- ZrHfCrSe in Pmma, #51, (2+2) SL: HSE06 calculated band gap 0.0 eV
- SrMgPF in P4/nmm, #129: WC calculated band gap 1.7 eV
- CdHgTe<sub>2</sub> in P4/nmm, #129, (2+2) SL: HSE06 calculated band gap 0.0 eV
- LaScAl<sub>2</sub>O<sub>6</sub> in P4/mmm, #123, (2+2) SL: PBEsol calculated band gap 1.7 eV
- Ti2Pd2SiGe in P21/m, 2 + 2 superlattice: mBEEF calculated band gap 0.0 eV
- SnSeS in Pc, 2 + 2 superlattice: GW (G0W0@HSE06) (remark: doubtful: the k-mesh, or the interpolation on it, may be too coarse) calculated band gap 3.2 eV; vs lab value: SnSeS (alloy, P-3m1): band gap 1.59 eV (nanostructure, diffuse reflectance)
- Hf<sub>4</sub>Mo in C2/m, #12: PBEsol+DMFT calculated band gap 0.0 eV
- Ba<sub>3</sub>GeO in Pm-3m, #221: HSE06 calculated band gap 0.0 eV; vs lab value: Ba3GeO (orthorhombic inverse perovskite, Pnma): band gap 0.58 eV (ceramic, 300 K, diffuse reflectance)
- Al<sub>2</sub>PBi in R-3m, #166: PBEsol calculated band gap 0.0 eV
- SnGeSe<sub>4</sub> in I-4, #82, (3+3) SL: evGW@r²SCAN calculated band gap 2.9 eV
- SrH<sub>2</sub>S<sub>2</sub>, 2D form, parallel-stacked bilayer, H on top of S: HSE06+D3 calculated band gap 4.9 eV
- ZrSnPt2S2Se6 in Pm, 1 + 1 superlattice: HSE06+D3(BJ) calculated band gap 1.1 eV
- YZnAsO in P4/nmm: HSE06 calculated band gap 1.8 eV; vs lab value: band gap 1.9 eV (optical)
- Zr2Cu2SiGeP2 in P-4m2, 1 + 1 superlattice: HSE06 calculated band gap 0.0 eV
- BaPd<sub>2</sub>Ga in R-3m, #166: optB86b-vdW calculated band gap 0.0 eV
- FeCo2Ni2 in P4/m, 1 + 1 superlattice: BLYP calculated band gap 0.0 eV
- Sc<sub>2</sub>Ru<sub>3</sub>Co in R-3m, #166: HSE06 calculated band gap 0.0 eV
- cobalt distannide in I4/mcm, #140: HSE06 calculated band gap 0.0 eV
- SiGeO<sub>4</sub> in P222<sub>1</sub>, #17, (2+2) SL: GW (G0W0@r²SCAN) calculated band gap 8.1 eV
- BaCaAg4 in Pmmm, 1 + 1 superlattice: HSE06 calculated band gap 0.0 eV
- Mg<sub>4</sub>Y<sub>6</sub>AlZn in P2/m, #10, (1+1) SL: MS1 calculated band gap 0.0 eV
- TiGeO4 in P21, 4 + 4 superlattice: HSE06 calculated band gap 5.6 eV
- MgCdScN in P2/m, #10, (1+1) SL: HISS+SOC calculated band gap 0.0 eV
- Mn<sub>2</sub>Al<sub>4</sub>GaGe in P-6m2, #187, (1+1) SL: PBEsol calculated band gap 0.0 eV